First-principles data

PBEsol predicts that Al4As3Sb [Pmm2] has an average volume per atom of 24.4 Å³/atom.
r2SCAN predicts that chalcopyrite MgSiP2 [I-42d] has an average volume per atom of 20.8 Å³/atom. As measured, MgSiP2 (I-42d) has a volume of 20.65 Å³/atom (diffraction).
PBEsol gives TaLiNaCsS4 [I-4] an average volume per atom of 26.9 Å³/atom.
r2SCAN+SOC predicts that Ru2MoTi3 [P4/mmm] has an average volume per atom of 14.8 Å³/atom.
PBEsol gives Cs6AgAuO2 [P-6m2] an average volume per atom of 37.0 Å³/atom.
r2SCAN gives RhMo2Ta3 [P4/mmm] an average volume per atom of 16.4 Å³/atom.
GFN1-xTB (tight binding) predicts that Sn2Ge5Si [P3m1] has an average volume per atom of 26.0 Å³/atom.
PET-OMAD-S (machine-learned potential) gives GeSn4C [Cm] an average volume per atom of 25.2 Å³/atom.
r2SCAN gives BiAlCd2O6 [R3] an average volume per atom of 11.7 Å³/atom.
HSE06 gives K2RbFrOI2 [I4mm] an average volume per atom of 40.5 Å³/atom.
PBEsol gives Na2HgSiS3Te [Cm] an average volume per atom of 24.9 Å³/atom.
MS0 gives AlNb2Zr [P4/mmm] an average volume per atom of 18.5 Å³/atom.